First-principles data

With WC, we obtain for a sheet of CoNiBr4 a net spin moment of 0.82 μB/atom.

With SCAN, we obtain for tetragonal TiNbO4 (titanium niobium oxide) in P-4m2 a net spin moment of 0.17 μB/atom.

Calculations on FePd in R-3m with LAK yield a net spin moment of 1.65 μB/atom. Experiment gives Fe0.5Pd0.5 (alloy, Fm-3m) a saturation moment per atom of 1.586 μB.

With r2SCAN, we obtain for 6H hexagonal perovskite Ba3Cr2MoO9 a net spin moment of 0.00 μB/atom.